Computed values

When a sheet of Mo2 S3 Se1 (uniaxially strained by -1.6% along a shortest lattice vector) is calculated with DFT-PBE, the electron effective mass is 0.61 m_e.

When rhombohedral Pb2 Se1 Te1 in No. 166 is calculated with WC, the calculated band gap is 0.4 eV. Experiment gives PbSe0.5Te0.5 (alloy, Fm-3m) a band gap of 0.3 eV (300 K, optical gap).

We ran PBE0@PBE on a sheet of Al4 S1 Se2 Te1 and found that its calculated band gap is 2.9 eV.

We ran DFT-PBE on tetragonal Al1 Pt3 Zn2 in No. 123 and found that its density is 14.10 g/cm³, its mean distance to the nearest neighbour is 2.660 Å, its lattice constant a is 2.859 Å, its lattice constant c is 10.71 Å and its mean distance from the Pt site to its first shell of neighbours is 2.828 Å.

We ran CHGNet 0.3.0+D3(BJ) (machine-learned potential) on Ga3Al2As3Sb2 in I-4m2 (at 3 GPa) (remark: without LO-TO splitting) and found that its highest zone-center phonon is 294 cm-1.

We ran PBE+U on orthorhombic Co6 O13 Sr4 in No. 42 and found that its formation energy is -1.9 eV/atom.

When trigonal Al1 Ge1 H1 Sr1 in No. 156 is calculated with DFT-PBE, the formation energy is -0.5 eV/atom.

When tetragonal Ag1 Cs2 I6 Sb1 in No. 123 (+3.6% (100) biaxial strain) is calculated with DFT-PBEsol (remark: doubtful), the energy relative to the unstrained cell is 11.54 meV/atom.

We ran DFT-PBE on LiAuO in I4/mmm and found that its calculated smallest direct gap is 1.522 eV.

We ran DFT-PBE on tetragonal Cs1 Rb1 in No. 123 and found that its volume is 102 Å³/atom.

When trigonal Al5 As6 In1 in No. 156 (under +1.2% shear between [1-100] and [11-20]) is calculated with CHGNet 0.3.0 (machine-learned potential), the energy relative to the unstrained cell is 0.139 meV/atom and the shear stress is 0.143 GPa.

When monoclinic Ge1 N4 Si2 in No. 6 is calculated with MS2, the calculated band gap is 4.1 eV.

When calcite-type InBO3 (-3% (10-10) biaxial strain) is calculated with mBJ, the calculated band gap is 5.1 eV. Measurements on unstrained InBO3 (R-3c) find a band gap of 5.4 eV (powder).

When P4S5 in P21/m is calculated with SevenNet-l3i5+D3(BJ) (machine-learned potential) (remark: doubtful: it relaxed to a cell whose proportions differ from the given one's by over 8%), the volume is 22 Å³/atom. In the lab, P4S5 (P21/m) shows a volume of 23.20 Å³/atom (diffraction).

When orthorhombic O4 Ti1 V1 in No. 65 (-0.5% (010) biaxial strain) is calculated with DFT-PBEsol, the calculated band gap is 0.0 eV.

We ran DFT-PBEsol on cubic Ba2 O6 Ru1 Zr1 in No. 225 (under 1.5 GPa) and found that its density of states within about 0.2 eV of the Fermi level is 0.255 states/eV per atom and its largest spin moment on one atom is 1.366 μB.